Simulation summary

wurtzite cadmium sulphide in P6_3mc, #186, uniaxially strained by +1% along [11-20] by Stillinger-Weber (force field) -> min. optical phonon freq. at Γ (imag. as negative) 96.05 1/cm
Co in Fm-3m by GGA-PBEsol -> mean density of states in a window of roughly ±0.2 eV centred on E_F 1.139 states/eV per atom, mean carrier speed at the Fermi energy 3.766 10⁵ m/s, spin polarisation of the electronic states near the Fermi level -74.10 %, Voigt–Reuss–Hill shear modulus 114.5 GPa, Hill-averaged Young's modulus 296.5 GPa, c12 195.8 GPa; vs experiment: Young's modulus 199.7 GPa (β (fcc), 298 K), C12 160 GPa (298 K); Co (P63/mmc): shear modulus 76.5 GPa
monoclinic indium monoselenide in C2/m, #12, +1.5% biaxial strain parallel to (010) by PET-OMAD-S+D3(BJ) (machine-learned potential) -> volume 24.2 Å3/atom
Cu2ZnSnO4 in P4mm, at 4 GPa by PBE+D3(BJ) -> calculated band gap 0.00 eV